DFT results

Li12BiSb3 [Pm-3m] was studied in DFT-r2SCAN, where its harmonic average of the effective mass of holes over crystal directions equals 0.280 mₑ and its Li₃Sb–Li₃Bi mixing energy (Fm3̄m endmembers as reference) equals 0.575 meV atom⁻¹.
InB3As4 [Cm] was studied in MACE-MPA-0 (machine-learned potential), where its lowest Γ-point phonon frequency excluding acoustic modes (imaginary reported as negative) equals 55.64 cm^-1.
monoclinic gallium oxide (uniaxially strained by -1.6% along [100]) was studied in DFT-PBEsol, where its strain energy per atom equals 1.301 meV atom⁻¹ and its σ_uniaxial (tensile > 0) equals -2.161 GPa.
TiAs₂O₆F₂ [#147] was studied in DFT (LDA), where its calculated direct gap Eg,dir equals 2.999 eV.
Ga2AlBP4 [P3m1] (+1.5% biaxial strain in the (10-10) plane) was studied in DFT-r2SCAN, where its volume per atom equals 18.6 Å³ per atom.
monoclinic barium bismuthate [#12] was studied in DFT-PBEsol, where its near-Fermi-level density of states (DOS, window half-width ≈ 0.2 eV) equals 0.061 states/eV per atom.
Li₂CdSnS₄ [#121] was studied in RS-DDH, where its calculated direct gap Eg,dir equals 3.438 eV. Experimentally, Li2CdSnS4 (Pmn21) has a band gap of 3.26 eV (powder, diffuse reflectance).
KNa₂Hg₃SbP [#160] was studied in DFT-r2SCAN, where its near-Fermi-level density of states (DOS, window half-width ≈ 0.2 eV) equals 0.375 states/eV per atom.